DFT results

Au5In (P-62m) by AM05 → electronic density of states near the Fermi level (within about 0.2 eV) 0.290 states/eV per atom
Ti3Cu4 (I4/mmm), -2% biaxial strain in the (001) plane by EAM (force field) (remark: doubtful: it relaxed to a cell whose proportions differ from the given one's by over 8%) → volume 14.3 Å³ per atom [experiment: unstrained Ti3Cu4 (I4/mmm): volume = 13.86 Å³/atom (diffraction)]
CuIn (P63/mmc), -1.5% uniaxial strain along [1-100] by PBEsol → lowest zone-centre optic mode frequency (negative when imaginary) 107.9 cm^-1
Rb2HOBr (P21/m) by PET-MAD-S 1.6+D3(BJ) (machine-learned potential) → volume 25.5 Å³ per atom
wurtzite BeO (P63mc) by rMS-RPBEl → calculated minimum direct band gap 7.795 eV [experiment: band gap = 10.6 eV]
InGa2BSb4 (R3m) by MACE-MPA-0 (machine-learned potential) → bulk modulus B_0 50 GPa
Ga2AlBSb4 (P3m1) by vdW-DF3-opt1 → electronic density of states near the Fermi level (within about 0.2 eV) 0.052 states/eV per atom
GaAl2N3 (P63mc), -0.5% biaxial strain in the (0001) plane by r2SCAN → energy difference ΔE with respect to the unstrained lattice 0.944 meV per atom, average in-plane stress (tensile positive) -2.461 GPa
SnGe5 (P3m1) by PET-OMat-S (machine-learned potential) → formation energy per atom 0.04 eV atom⁻¹
Y3PtAl3Si2 (P-62m) by SevenNet-0 (machine-learned potential) → formation energy per atom -0.87 eV atom⁻¹
Na2SrMgBi2 (P-4m2) by PBE0 → calculated minimum direct band gap 1.297 eV
K2H6SiO6 (R-3) by PBEsol → electron effective mass 0.43 m_e
NiAs-type magnesium selenide, +1.5% biaxial strain in the (0001) plane, other dimensions held by AM05 → energy difference ΔE with respect to the unstrained lattice 4.360 meV per atom, average in-plane stress (tensile positive) 2.178 GPa
Ag5Sn (C2) by HSE06 (remark: doubtful: it includes the strain energy of another functional's geometry) → formation energy per atom 0.00 eV atom⁻¹
Zr3HfCN3 (P4mm) by PBEsol → volume 11.9 Å³ per atom
LaGa2Al2 (Fmmm) by PBEsol → electronic density of states near the Fermi level (within about 0.4 eV) 0.438 states/eV per atom
ZrSi2CGe2 (Imm2), +3% biaxial strain in the (100) plane, other dimensions held by HISS → calculated band-gap energy 0.00 eV
ScHfN2 (P63/mmc) by PET-OMat-S (machine-learned potential) → G_VRH 144.8 GPa, E_VRH 353.9 GPa, relative total energy (P4/mmm phase taken as zero) 61.49 meV per atom, Voigt-Reuss-Hill Poisson ratio ν_VRH 0.222, speed of sound (longitudinal, polycrystalline) 6.725 km s⁻¹, S-wave velocity of the polycrystalline material 4.022 km s⁻¹
Ba2LaRuO6 (R-3) by PET-OMat-S (machine-learned potential) (remark: not the ground state) → lowest zone-centre optic mode frequency (negative when imaginary) 28.04 cm^-1
Sc3AgGa2 (P4/mmm) by r2SCAN → lattice parameter a 3.358 angstrom, cell length c 10.16 angstrom, ρ_calc 5.536 g/cm³, average nearest-neighbor distance 2.901 angstrom
Ga4Al2Sb5As (C222) by HSE06 → formation energy per atom 0.04 eV atom⁻¹
GeSi3 (P-4m2), at 2 GPa by PBEsol → volume 20.2 Å³ per atom
HfVTa4Nb4 (P-1) by HISS → electronic density of states near the Fermi level (within about 0.4 eV) 0.916 states/eV per atom, ΔH_mix relative to VTa2Nb2 (C2/m) and HfTa2Nb2 (C2/m) 0.580 meV per atom
HfTiAl2 (P4/mmm), +4.5% shear strain between [001] and [110] by HSE06 → lowest zone-centre optic mode frequency (negative when imaginary) 209.5 cm^-1
V4FeMo3 (Fmmm) by OFR2 → electronic density of states near the Fermi level (within about 0.2 eV) 0.738 states/eV per atom
SbB3N4 (P-4m2) by RPA@r2SCAN → formation energy per atom -0.35 eV atom⁻¹
VGa (Cmcm), +0.75% biaxial strain in the (001) plane by HSE06 → calculated band-gap energy 0.00 eV [experiment: unstrained VGa (phase not stated): band gap = 0 eV (a metal, no gap)]
Mg2SnGeN4 (Pmn21), -0.5% uniaxial strain along [100] by HSE06 → volume 12.6 Å³ per atom
Cu4TiSe4 (I-42m) by HISS+SOC → calculated minimum direct band gap 2.671 eV [experiment: Cu4TiSe4 (cubic, sulvanite-related 2x2x2 superstructure, F-43c): smallest direct gap = 1.31 eV (powder, diffuse reflectance)]
CaCdAl8O14 (C2), +1.5% uniaxial strain along [010] by PBEsol → energy difference ΔE with respect to the unstrained lattice 1.285 meV per atom, uniaxial stress (tension positive) 2.287 GPa
Pt2CuAl (I4/mmm) by PBEsol → lowest zone-centre optic mode frequency (negative when imaginary) 95.38 cm^-1, ab-plane electron-phonon resistivity at 300 K 5.230 μΩ-cm, ρ_c (phonon-limited, 300 K) 3.075 μΩ-cm, electron-phonon coupling constant λ 0.169, mean free path of electrons at 300 K 27.66 nm
Nb3VO10 (Pm) by HSE06+D3(BJ) → calculated band-gap energy 3.16 eV